Computed values

Q: What does rVV10 give for Pt$_{2}$TaS$_{3}$Se$_{3}$ (P3m1) (-2.4% [1$\bar{1}$00] uniaxial strain, lateral dimensions fixed)?
A: The density of states within about 0.2 eV of the Fermi energy is 0.272 states/eV per atom, the strain energy is 5.650 meV/atom and the applied uniaxial stress (σ > 0 for tension) is -3.664 GPa.

Q: What does revTPSS give for Zn$_{2}$Au$_{2}$SrMg (P$\bar{3}$m1)?
A: The density of states within about 0.2 eV of the Fermi energy is 0.399 states/eV per atom.

Task: estimate the WC result for Cu$_{2}$RhIr (P4mm).
Answer: density of states within about 0.2 eV of the Fermi energy 0.872 states/eV per atom and Fermi velocity averaged over the Fermi surface 3.069 10⁵ m/s

Task: estimate the DFT-PBEsol result for Ni$_{4}$LuGe (F$\bar{4}$3m).
Answer: density of states within about 0.2 eV of the Fermi energy 0.833 states/eV per atom, unscreened plasma energy averaged over polarisation directions 3.164 eV and bulk resistivity × MFP, directional mean 14.39 10⁻¹⁶ Ω m²

Task: estimate the DFT (LDA) result for MoYC$_{2}$ (P6$_{3}$/mmc) (lattice fixed to that of ScMoC$_{2}$).
Answer: density of states within about 0.2 eV of the Fermi energy 0.419 states/eV per atom

Q: What does HSE06+D3(BJ) give for α-SnO?
A: The density of states within about 0.2 eV of the Fermi energy is 0.030 states/eV per atom.

Task: estimate the DFT-PBEsol result for Co$_{4}$Fe (I4/m).
Answer: density of states within about 0.2 eV of the Fermi energy 1.018 states/eV per atom, spin polarisation near the Fermi level -65.23 % and maximum local spin moment 2.526 Bohr magnetons

Q: What does DFT-r2SCAN give for Sc2Ni2Si (Immm) (-2.25% biaxial strain in the (001) plane, other dimensions held)?
A: The density of states within about 0.2 eV of the Fermi energy is 0.738 states/eV per atom, the strain energy is 17.69 meV/atom and the mean in-plane normal stress in the tension-positive convention is -8.673 GPa.

Q: What does DFT-HSE06 give for MgPtPdGa (Pmmm)?
A: The density of states within about 0.2 eV of the Fermi energy is 0.330 states/eV per atom and the Fermi velocity averaged over the Fermi surface is 7.942 10⁵ m/s.

Q: What does HISS give for Ru$_{2}$MgGe$_{2}$ (I4/mmm)?
A: The density of states within about 0.2 eV of the Fermi energy is 0.111 states/eV per atom, the shear modulus (VRH average) is 43.63 GPa, the Hill Young's modulus E$_{H}$ is 119.5 GPa, the C11 is 222.0 GPa, the C12 is 131.1 GPa and the C13 is 111.7 GPa.

Task: estimate the optB86b-vdW result for Zn$_{3}$Ag (I4/mmm) (lattice fixed to that of PdZn$_{3}$).
Answer: density of states within about 0.2 eV of the Fermi energy 0.280 states/eV per atom

Task: estimate the DFT-HSE06 result for V3W2 (I4/mmm).
Answer: density of states within about 0.2 eV of the Fermi energy 0.886 states/eV per atom

Task: estimate the DFT-r2SCAN result for ZnRu$_{2}$La$_{2}$ (Immm).
Answer: density of states within about 0.2 eV of the Fermi energy 0.556 states/eV per atom, unscreened plasma energy averaged over polarisation directions 3.460 eV and bulk resistivity × MFP, directional mean 19.79 10⁻¹⁶ Ω m²

Q: What does DFT-r2SCAN give for Al5N2As3 (Imm2)?
A: The density of states within about 0.2 eV of the Fermi energy is 0.038 states/eV per atom.

Q: What does HSE06+D3(BJ) give for IrCrTe (Cmcm)?
A: The density of states within about 0.2 eV of the Fermi energy is 0.224 states/eV per atom.

Task: estimate the DFT-PBEsol result for VB$_{2}$ (R$\bar{3}$m) (+1.6% [0001] uniaxial strain, lateral dimensions fixed).
Answer: density of states within about 0.2 eV of the Fermi energy 0.200 states/eV per atom, strain energy 4.073 meV/atom and applied uniaxial stress (σ > 0 for tension) 9.520 GPa

Task: estimate the DFT-PBEsol result for Sr$_{6}$Si$_{2}$N (Fm$\bar{3}$m).
Answer: density of states within about 0.2 eV of the Fermi energy 0.526 states/eV per atom, shear modulus (VRH average) 26.38 GPa, Hill Young's modulus E$_{H}$ 62.12 GPa, C11 64.81 GPa, C12 15.73 GPa and C44 27.69 GPa

Task: estimate the DFT-r2SCAN result for hexagonal CoMnGe (P6$_{3}$/mmc) (under biaxial strain of +2.4% in the (10$\bar{1}$0) plane, other dimensions fixed).
Answer: density of states within about 0.2 eV of the Fermi energy 0.375 states/eV per atom, spin polarisation near the Fermi level 1.13 %, maximum local spin moment 3.745 Bohr magnetons, strain energy 13.71 meV/atom and mean in-plane normal stress in the tension-positive convention 6.832 GPa
Experiment gives CoMnGe (hexagonal Ni2In-type, P63/mmc) an ordered moment of 2.4 μB (for Mn, NMR).

Task: estimate the DFT-HSE06 result for CoSe (P6$_{3}$/mmc).
Answer: density of states within about 0.2 eV of the Fermi energy 0.338 states/eV per atom and Fermi velocity averaged over the Fermi surface 6.411 10⁵ m/s

Q: What does DFT-r2SCAN give for Pd$_{4}$HfLu$_{3}$ (Cm) (uniaxial [001] strain of -0.8%)?
A: The density of states within about 0.2 eV of the Fermi energy is 0.526 states/eV per atom, the strain energy is 0.312 meV/atom and the applied uniaxial stress (σ > 0 for tension) is -0.743 GPa.

Q: What does DFT-PBEsol give for Al$_{2}$ZnNiIr$_{2}$Ta$_{3}$ (Amm2)?
A: The density of states within about 0.2 eV of the Fermi energy is 0.347 states/eV per atom, the shear modulus (VRH average) is 104.7 GPa, the Hill Young's modulus E$_{H}$ is 271.6 GPa, the polycrystalline Poisson's ratio ν (Hill average) is 0.297, the v$_{L}$ (polycrystal) is 5.143 km/s and the v$_{t}$ (polycrystal) is 2.761 km/s.

Q: What does revTPSS give for GaRu$_{3}$Ti$_{2}$ (P4/mmm) (remark: doubtful)?
A: The density of states within about 0.2 eV of the Fermi energy is 0.444 states/eV per atom.

Q: What does DFT-r2SCAN give for PtFrF$_{6}$ (R$\bar{3}$m)?
A: The density of states within about 0.2 eV of the Fermi energy is 1.652 states/eV per atom.

Q: What does DFT (LDA) give for Cd$_{5}$CaP$_{4}$ (P$\bar{3}$m1) (lattice fixed to that of CaMg$_{5}$P$_{4}$)?
A: The density of states within about 0.2 eV of the Fermi energy is 0.105 states/eV per atom.

Task: estimate the rSCAN result for AgSrP (P$\bar{6}$m2).
Answer: density of states within about 0.2 eV of the Fermi energy 0.117 states/eV per atom

Q: What does rev-vdW-DF2 give for Ti$_{2}$Hf (P$\bar{6}$m2)?
A: The density of states within about 0.2 eV of the Fermi energy is 1.126 states/eV per atom and the Fermi velocity averaged over the Fermi surface is 2.392 10⁵ m/s.

Task: estimate the DFT-r2SCAN result for Rh$_{3}$Cr (Pm$\bar{3}$m).
Answer: density of states within about 0.2 eV of the Fermi energy 0.973 states/eV per atom, Fermi velocity averaged over the Fermi surface 5.064 10⁵ m/s, spin polarisation near the Fermi level 22.69 % and maximum local spin moment 2.809 Bohr magnetons

Q: What does DFT-r2SCAN give for ZrNiSi4 (R-3m) (remark: doubtful: the average over energy may be far from the value at the Fermi level itself, and can even change the other way)?
A: The density of states within about 0.2 eV of the Fermi energy is 0.261 states/eV per atom.

Q: What does HSE03 give for antiperovskite AlTi$_{3}$C (under biaxial strain of +2.4% in the (001) plane, other dimensions fixed)?
A: The density of states within about 0.2 eV of the Fermi energy is 0.531 states/eV per atom, the strain energy is 20.77 meV/atom and the mean in-plane normal stress in the tension-positive convention is 9.028 GPa.

Task: estimate the HSE03 result for InCuPdHf (F$\bar{4}$3m) (+4.5% (110) biaxial strain).
Answer: density of states within about 0.2 eV of the Fermi energy 0.337 states/eV per atom, Fermi velocity averaged over the Fermi surface 5.600 10⁵ m/s, strain energy 43.90 meV/atom and mean in-plane normal stress in the tension-positive convention 8.147 GPa

Task: estimate the DFT (LDA) result for Ti$_{4}$SiN$_{3}$ (R$\bar{3}$m).
Answer: density of states within about 0.2 eV of the Fermi energy 0.548 states/eV per atom

Task: estimate the DFT-r2SCAN result for NiIrMoW (Pmmm).
Answer: density of states within about 0.2 eV of the Fermi energy 0.620 states/eV per atom and Fermi velocity averaged over the Fermi surface 4.372 10⁵ m/s